compound & symmetry & method & result & expt. \\
\hline
Hf3CuZn2 & P4/mmm & r2SCAN meta-GGA & single-crystal elastic constant C11 158 GPa; single-crystal elastic constant C12 108 GPa; single-crystal elastic constant C13 112 GPa; single-crystal elastic constant C33 162 GPa; single-crystal elastic constant C44 73.5 GPa; single-crystal elastic constant C66 69.2 GPa & - \\
Zr4RhCu & P4/mmm & r2SCAN meta-GGA & calculated bandgap 0.00 eV & - \\
CrSr3N4 & Pmn2_1 & r2SCAN meta-GGA & V/N 18.1 A^3/atom & CrSr3N4 (Pbca): volume = 17.02 Å³/atom (293 K, diffraction) \\
Sr2Si2Se5 & P2_1/c & r2SCAN+rVV10 & pressure derivative of the band gap -18.9 meV/GPa; calculated volume deformation potential of the band gap aV 0.70 eV; calculated direct-gap volume deformation potential aV -0.38 eV; B 37.2 GPa & - \\
WSc2Ba3O9 & P-3m1 & r2SCAN meta-GGA & compression modulus 143 GPa & - \\
RhCoSrGe2 & I-4m2 & r2SCAN meta-GGA & shortest Co–Ge bond length 2.40 Å; shortest Rh–Ge bond length 2.40 Å; shortest Sr–Ge bond length 3.26 Å & - \\
La4Zn2InAl & R-3m & r2SCAN meta-GGA & volume-normalised absorption cross-section of a small spherical particle in water over 400–700 nm 16 μm²/μm³; volume-normalised absorption cross-section of a small spherical particle in water over 700–1350 nm 4.4 μm²/μm³ & - \\
ordered LaTe0.25Se0.25S0.5 & P2/m & r2SCAN+rVV10 & rigidity modulus 37.4 GPa; E-modulus 96.1 GPa; lateral contraction ratio ν 0.29; ρ 6.12 g/cm3; B 74.9 GPa; universal elastic anisotropy index 2.5 & - \\